Pd3Si (Pnma) by DFT-r2SCAN → ΔHf -0.6 eV atom⁻¹ [experimental value: formation enthalpy -253 kJ/mol (298 K)]
Hf3MoN6 (Ibca) by DFT-r2SCAN → ΔHf -1.4 eV atom⁻¹
MgTi3O4 (Cm) by r2SCAN+U → ΔHf -2.7 eV atom⁻¹
Bi4Te5 (P2_1/m) by r2SCAN+rVV10 → ΔHf -0.2 eV atom⁻¹ [experimental value: Bi4Te5 (P-3m1): formation enthalpy -149.2 kJ/mol (powder, 298 K, EMF of concentration cells)]